Computed values

Within BLYP+D3, MgS (magnesium sulphide) (P6₃mc, No. 186) is found to have a cell volume per atom of 23.0 Å³/atom. As measured, MgS (Fm-3m) has a volume of 17.61 Å³/atom (diffraction).
Within SCAN, Al₃As₂P (I4̄m2, No. 119) (uniaxial strain ∥ [001]: +3.6%) is found to have a cell volume per atom of 22.3 Å³/atom.
Within DFT-LDA, MoO₆W (P2₁/m, No. 11) (ordered P21/m structure with 0% unlike-atom pairs) (remark: doubtful: it includes the strain energy of another functional's geometry) is found to have a formation energy of -2.29 eV atom⁻¹.
Within r2SCAN meta-GGA, Ga₂Nb (P6₂22, No. 180) is found to have a cell volume per atom of 16.7 Å³/atom.
Within GGA-PBE, CsOs2O6 (Fd-3m) (+3% uniaxial strain along [001]) is found to have a density of electronic states g(E) within roughly 0.4 eV on either side of the Fermi level of 0.661 states/eV per atom, an E_strained − E_unstrained of 7.224 meV atom⁻¹ and an applied uniaxial stress (σ > 0 for tension) of 5.279 GPa.
Cd₂Mg₂SeTe₃ (Fmm2, No. 42) (under biaxial strain of +1.6% in the (001) plane) was studied in GGA-PBEsol, where its a-axis lattice constant equals 9.138 Å, its lattice parameter b equals 9.166 Å, its c-axis lattice parameter equals 12.33 Å, its density ρ equals 4.730 g/cm³, its average distance from each atom to its closest neighbor equals 2.687 Å and its shortest bond length from Te to its first coordination sphere equals 2.785 Å.
Within DFT-LDA, Bi₂GeSe₂Te₂ (Imm2, No. 44) is found to have a formation energy of -0.08 eV atom⁻¹.
Within r2SCAN meta-GGA, CdHfO₃ (cadmium hafnate) (Cm, No. 8) (remark: doubtful: it includes the strain energy of another functional's geometry) is found to have a formation energy of -2.66 eV atom⁻¹.